First-principles data

beryllium telluride (BeTe) (F-43m)
functional: rSCAN
V/N: 22.6 Å³ per atom

YAuSn (P63mc)
functional: DFT-PBEsol
V/N: 22.8 Å³ per atom
measured: volume 22.87 Å³/atom (diffraction)